DFT results

When Hf2RuZn (P4/mmm) is calculated with DFT (LDA), the D(E) averaged from about 0.4 eV below to about 0.4 eV above EF is 0.481 states/eV per atom.
When Al8PAs6Sb (#160) is calculated with DFT-PBEsol, the B0 is 71 GPa.
We ran HSE12s on PtTa (#129) and found that its D(E) averaged from about 0.2 eV below to about 0.2 eV above EF is 0.335 states/eV per atom and its mean Fermi speed is 6.671 10⁵ m/s.
When NaCdBi (F-43m) is calculated with SOGGA, the VRH shear modulus G is 14.53 GPa, the E_Hill is 38.01 GPa, the elastic constant C11 is 50.66 GPa, the elastic constant C12 is 24.20 GPa, the elastic constant C44 is 15.46 GPa and the isotropic Poisson ratio (VRH) is 0.308.
We ran hybrid DFT (HSE06) on V2Pd (P4/nmm) (at 6 GPa) (remark: doubtful: the k-mesh, or the interpolation on it, may be too coarse) and found that its lowest zone-center optical phonon frequency (negative if imaginary) is 82.49 cm-1.
We ran DFT (r2SCAN) on Al2Ga2CdZn3Ca2 (#5) and found that its enthalpy of formation is -0.34 eV/atom.
We ran r²SCAN+rVV10 on Ni3RbCs2H9 (#166) and found that its average volume per atom is 12.7 A^3/atom.
We ran PBEsol+D3 on selenium oxydifluoride (#11) (P = 1 GPa) and found that its calculated E_gap is 4.02 eV.
We ran HSEsol on In2GaN3 (Cmc21) and found that its calculated E_gap is 1.16 eV.
We ran DFT-PBEsol on In2CuAsTe2 (#119) (remark: doubtful) and found that its lattice thermal conductivity in the c direction at 300 K is 7.068 W m⁻¹ K⁻¹.
We ran Stillinger-Weber (force field) on mercuric telluride (#216) and found that its average volume per atom is 33.7 A^3/atom. Measurements on it find a volume of 33.85 Å³/atom (diffraction).
When TlK2AsCl6 (#146) is calculated with AK13, the conduction-band effective mass is 0.88 m_0.
We ran hybrid DFT (HSE06) on Ni4Ca2B4ON (#65) and found that its D(E) averaged from about 0.4 eV below to about 0.4 eV above EF is 0.256 states/eV per atom.
When zinc silicon nitride (#166) is calculated with PET-OMat-S+D3(BJ) (machine-learned potential), the elastic constant C44 is 34.27 GPa, the isotropic Poisson ratio (VRH) is 0.337, the aggregate compressional wave velocity VP is 8.062 km/s, the polycrystalline transverse sound velocity is 3.994 km/s and the θD^el is 652.6 K.
When Mg4ZnCdO6 (C2/m) is calculated with r²SCAN+D3(BJ), the average ε∞ is 3.629 and the long-wavelength refractive index n∞ averaged over polarisation directions is 1.905.
We ran MS-PBEl on RuNiZn2 (P4/mmm) and found that its D(E) averaged from about 0.2 eV below to about 0.2 eV above EF is 0.965 states/eV per atom and its mean Fermi speed is 3.068 10⁵ m/s.
We ran AM05 on zirconium(IV) sulfide (#29) and found that its average volume per atom is 19.5 A^3/atom.
When BiLaRbKSe4 (#10) is calculated with r²SCAN+D3(BJ)-ATM, the average volume per atom is 32.0 A^3/atom.
When Pb2GeSiS8 (C2/m) is calculated with MACE-MPA-0 (machine-learned potential), the lowest zone-center optical phonon frequency (negative if imaginary) is -125.2 cm-1.
When VZrSi (#129) is calculated with DFT (r2SCAN), the phonon resistivity ρph perpendicular to c at T = 300 K is 14.64 μΩ-cm, the phonon-limited electrical resistivity ρc at 300 K is 33.75 μΩ-cm, the electron-phonon coupling strength λ is 0.210 and the electron mean free path (EMFP) at 300 K is 9.549 nm.
We ran hybrid DFT (HSE06) on B4N2PAs (#156) ([11-20]–[0001] shear strain: +0.75%) and found that its lowest zone-center optical phonon frequency (negative if imaginary) is 135.8 cm-1.
When W3TaHf4Si4 (#121) (-2.25% (001) biaxial strain) is calculated with DFT-PBEsol (remark: doubtful), the D(E) averaged from about 0.4 eV below to about 0.4 eV above EF is 0.449 states/eV per atom.
When gallium(III) nitride (+1% (10-10) biaxial strain) is calculated with DFT (r2SCAN), the static dielectric constant is 10.1. In the lab, unstrained GaN (P63mc) shows a static permittivity of 8.9 (300 K).
We ran HSE06+D3(BJ) on Hf2SiS6 (#162) (remark: doubtful: it includes the strain energy of another functional's geometry) and found that its energy relative to the composition-weighted average of SiS2 and HfS2 in their P-3m1 forms is 99.72 meV/atom.